Mg2ScZn in #99 by hybrid DFT (HSE06) → density of states within about 0.4 eV of the Fermi level 0.477 states/eV per atom
CoCuO3(11-20) in #148, thickness t = 9.7 Å by DFT (PBEsol) (remark: doubtful) → work function 6.01 eV
HfTaSe2Te2 in #2 by r2SCAN+D3(BJ) → density of states within about 0.4 eV of the Fermi level 0.441 states/eV per atom
Ir8Rh(100) in #139, thickness t = 8.1 Å by hybrid DFT (HSE06) → computed band gap 0.00 eV
β-SrAl2O4 in #173, P_O defect (site 2 of 4), site fraction 1/24 by DFT (r2SCAN) → net spin moment of the cell 1 μB, largest spin moment on one atom 0.421 μB
Ac4Ag4O4SeS3 in #107 by DFT (PBEsol) → hole mass (harmonic mean over directions) 0.441 m_e
LaPbSbO6 in #149 by SevenNet-l3i5 (machine-learned potential) → formation energy -1.86 eV per atom
ZrTiSnS6, sheet by r2SCAN+rVV10 → ionization energy 6.78 eV
TiMoAl2(010) in #44, thickness t = 6.3 Å by HSE03 (remark: doubtful: it includes the strain energy of another functional's geometry) → surface energy 1.99 J/m²
MgYSn2 in P4/mmm, Ca substituting for Mg, 1 in 8 by HISS → density of states within about 0.4 eV of the Fermi level 0.406 states/eV per atom
PdTe in #166, V_Te[0] defect, 28-atom supercell, Te-rich conditions by hybrid DFT (HSE06) (remark: doubtful: it includes the strain energy of another functional's geometry) → formation energy 1.18 eV
CuAl2-type FeSn2 by DFT (r2SCAN) (remark: not the ground state) → lattice constant a 6.623 Å, lattice constant c 5.306 Å, density 8.369 g/cm³, mean distance to the nearest neighbour 2.762 Å, mean distance from Sn to its 15 nearest neighbours 3.215 Å; vs lab value: a = 6.5, c = 5.31 Å (CuAl2 type, X-ray diffraction)
Hf5Zn3 in #123, V_Hf[0] defect (14-fold site), 32-atom supercell by DFT (PBEsol) → density of states within about 0.4 eV of the Fermi level 0.738 states/eV per atom
V4AuCuC2 in #187 by GAM → computed band gap 0.00 eV
Sr2YScAg2S2Se4 in C2/m by hybrid DFT (HSE06) → computed band gap 2.12 eV
cubic Mg2Ge by GW (G₀W₀@HSE06) → computed band gap 0.56 eV; vs lab value: band gap 0.57 eV (optical indirect gap)